Calculated properties

When the (010) surface of PdAuSn8 in C222 (5.8 Å film) is calculated with PBEsol, the surface energy σ is 0.4 J m-2. When a (0001)-oriented α-quartz GeO₂ surface (7.7 Å film) is calculated with PBE, the ⟨dNN⟩ is 1.771 angstrom, the film thickness measured between the outermost atomic centers is 5.624 angstrom and the minimum interatomic distance is 1.742 angstrom. We ran r2SCAN+D3(BJ) on a (112̄0)-oriented Al₃PAs₂ surface in No. 156 (7.9 Å film) and found that its ionization energy is 5.8 eV. When a neutral H interstitial in layered hexagonal AlN in P63/mmc (48-atom cell, N-rich) is calculated with BLYP+D3 (remark: doubtful: it includes the strain energy of another functional's geometry), the energy of formation is 3.1 eV. We ran PBE on a (0001)-oriented SnMn₃ surface in No. 194 (4.3 Å film) and found that its net magnetization is 2.5 Bohr magnetons per atom. When Y3Sc2InN6 in Cm is calculated with LDA (remark: doubtful: it includes the strain energy of another functional's geometry), the energy of mixing ΔE_mix (reference states: Sc₅InN₆ and Y₅InN₆, both in space group C2/m) is 43.34 meV atom⁻¹. We ran HSE06 on a sheet of BAs in No. 194 (3 layers) and found that its calculated VBM–CBM gap is 0.4 eV. In the lab, bulk BAs (cubic, F-43m) shows a band gap of 1.81 eV. When a sheet of WSSe in No. 164 (2 layers) is calculated with HSE06@PBE, the calculated VBM–CBM gap is 1.6 eV. When WSSe (P3m1) is measured, the optical gap is 1.9 eV (film, 1 layer, 0 K, photoluminescence). When a (112̄0)-oriented PdPtSbSn surface in No. 156 (6.2 Å film) is calculated with PBEsol, the ⟨dNN⟩ is 2.632 angstrom, the film thickness measured between the outermost atomic centers is 4.210 angstrom and the minimum interatomic distance is 2.602 angstrom. We ran r²SCAN on MoNb₅N₆ in No. 187 and found that its average DOS within approximately ±0.4 eV of the Fermi level is 0.258 states/eV per atom. When a (001)-oriented cubic NbC surface (4.5 Å film) is calculated with SevenNet-l3i5 (machine-learned potential), the surface energy σ is 1.5 J m-2. As measured, NbC (Fm-3m) has a mean surface energy of 2.35 J/m². We ran PBE0 on KAgIn2Se4 in I-4 and found that its calculated VBM–CBM gap is 1.8 eV. When a neutral vacancy on the Hf sublattice (site 1 of 2) in ordered Hf₀.₈Zr₀.₂C in No. 166 (30-atom cell) is calculated with PBE, the mean outward NN displacement Δr around the defect is 0.123 angstrom and the maximum change in position of a host atom is 0.129 angstrom. When the (11-20) surface of In2Au3Sb5 in R3m (6.7 Å film) is calculated with PBEsol (remark: doubtful), the average DOS within approximately ±0.2 eV of the Fermi level is 0.276 states/eV per atom. When N at the S position in WTaS₂Se₂ in No. 187 (1 in 8) is calculated with PBE+D3(BJ), the lattice parameter along the a axis is 3.270 angstrom, the c-axis length is 12.39 angstrom, the doped-site bond distance d_avg, averaged over the 3 nearest neighbours is 2.037 angstrom and the change in cell volume per atom is -1.034 %. We ran PBE on a (100)-oriented Pd₂CaP₂ surface in No. 139 (6.2 Å film) (remark: doubtful: it includes the strain energy of another functional's geometry) and found that its surface energy σ is 1.0 J m-2.